| formula | space group | system | theory | remark | result | experimental value |
|---|---|---|---|---|---|---|
| hexagonal TaSnS₄ | P-6m2, #187 | - | PBE+D3(BJ) | - | formation energy from the elements -0.66 eV per atom | - |
| GaAl3B2P6 | Cm | -3% biaxial strain in the (100) plane | DFT (PBE) | - | hole effective mass (harmonic mean over directions) 0.391 mₑ; strain energy 19.61 meV atom⁻¹; average in-plane stress (tensile positive) -6.179 GPa | - |
| cubic AlCoO₃ | Pm-3m, #221 | - | SevenNet-l3i5 (machine-learned potential) | - | volume 9.5 Å^3/atom | - |
| TiSSe | - | sheet | optB88-vdW | - | density of states within about 0.2 eV of the Fermi energy 0.253 states/eV per atom | - |
| PbWS2Se2 | P2/m | - | DFT (PBEsol) | doubtful | density of states within about 0.2 eV of the Fermi energy 0.329 states/eV per atom | - |
| orthorhombic Te₆O₁₁Br₂ | Cmcm, #63 | - | DFT (r2SCAN) | - | volume 17.2 Å^3/atom | volume = 16.93 Å³/atom (diffraction) |
| cubic Co₂P | Fm-3m, #225 | with the lattice vectors of Rh₂P | DFT (PBE) | - | softest optical mode frequency at q = 0 (negative if unstable) 184.5 cm-1 | - |
| tetragonal Sr₂TiRuO₆ | I4/m, #87 | under biaxial strain of -3.6% in the (100) plane | DFT (PBE) | doubtful | density of states within about 0.2 eV of the Fermi energy 0.266 states/eV per atom; strain energy 35.36 meV atom⁻¹ | - |
| L12 MnPt3 | Pm-3m | at 6 GPa | DFT (PBEsol) | - | lattice constant a 3.843 Å; mass density 18.73 g/cm3; mean nearest-neighbor separation 2.717 Å; distance from manganese to the closest atom in its first coordination shell 2.717 Å; largest Mn–ligand distance in the first coordination shell 2.717 Å; volume change -2.236 % | MnPt3 (cP4, Pm-3m) at ambient pressure: a = 3.9 Å |
| rhombohedral PbBi₂TiO₆ | R3, #146 | under biaxial strain of +1% in the (0001) plane | MACE-MPA-0+D3(BJ) (machine-learned potential) | - | volume 15.2 Å^3/atom | - |
| GeSi3 | P-4m2 | -1.5% biaxial strain in the (100) plane | GFN1-xTB (tight binding) | - | volume 22.1 Å^3/atom | - |
| tetragonal TiHfCN | P4/mmm, #123 | - | MS2 | - | density of states within about 0.2 eV of the Fermi energy 0.267 states/eV per atom; average electron speed at the Fermi level 7.277 10⁵ m/s | - |